{"formula": "ordered W0.5Mo0.5Se2", "sg": "Pmma, no. 51", "case": "under biaxial strain of -0.5% in the (001) plane", "xc": "PBE+D3(BJ)", "a [Å]": 12.70, "lattice constant b [Å]": 3.262, "lattice constant c [Å]": 5.688, "ρ [g/cm³]": 8.398, "nearest-neighbor distance averaged over all atoms [Å]": 2.527, "shortest Mo–neighbor distance in the first coordination shell [Å]": 2.525}
{"formula": "NbMoSe2Te2", "sg": "P-6m2, no. 187", "xc": "DFT-LDA", "remark": "doubtful: it includes the strain energy of another functional's geometry", "formation energy [eV per atom]": -0.51}
{"formula": "SrCa6Pb", "sg": "P4/mmm, no. 123", "xc": "DFT-LDA", "remark": "doubtful: the k-mesh, or the interpolation on it, may be too coarse", "N(E) within ~0.2 eV of EF [states/eV per atom]": 0.837}
{"formula": "rutile tin dioxide", "case": "under biaxial strain of +2% in the (110) plane", "xc": "rigid-ion Morse (force field)", "strain energy [meV atom⁻¹]": 14.50, "mean biaxial stress (tension positive) [GPa]": 9.301}
{"formula": "ordered InP0.25As0.75", "sg": "P3m1, no. 156", "xc": "DFT (PBE)", "formation energy [eV per atom]": -0.23}
{"formula": "BaCaTi2O6", "sg": "P4mm, no. 99", "xc": "PW91", "remark": "doubtful", "hole effective mass mh* harmonically averaged over directions [mₑ]": 1.288}
{"formula": "Hg2Zn3SeTe4", "sg": "Imm2, no. 44", "case": "under biaxial strain of -1.5% in the (001) plane", "xc": "PET-OMat-S (machine-learned potential)", "strain energy [meV atom⁻¹]": 2.177, "mean biaxial stress (tension positive) [GPa]": -0.746}
{"formula": "LiBS2", "sg": "P3m1", "case": "-1% uniaxial strain along [0001]", "xc": "DFT-LDA", "remark": "doubtful: the k-points may have missed a band edge, or a crossing of bands", "average electron effective mass [mₑ]": 0.40}
{"formula": "AgPb4O4Cl", "case": "sheet, biaxially strained in plane by +1%", "xc": "DFT (PBEsol)", "ionization energy [eV]": 5.72}
{"formula": "Y2GaN3", "sg": "I4/mmm, no. 139", "case": "fixed Y2InN3 cell", "xc": "DFT (PBE)", "theoretical E_gap [eV]": 0.50}
{"formula": "Ca3Hf3Cd2C2", "sg": "P-4m2, no. 115", "case": "(001) in-plane biaxial strain of +3%, no out-of-plane cell relaxation", "xc": "DFT (PBEsol)", "remark": "doubtful: the average over energy may be far from the value at the Fermi level itself, and can even change the other way", "N(E) within ~0.2 eV of EF [states/eV per atom]": 0.855}
{"formula": "Ba2ZrSnO6", "sg": "P4/mmm", "xc": "revPBE", "theoretical E_gap [eV]": 2.08, "lab value": "BaZr0.5Sn0.5O3 (alloy, Pm-3m): band gap 4.2 eV (UV-vis diffuse reflectance at room temperature)"}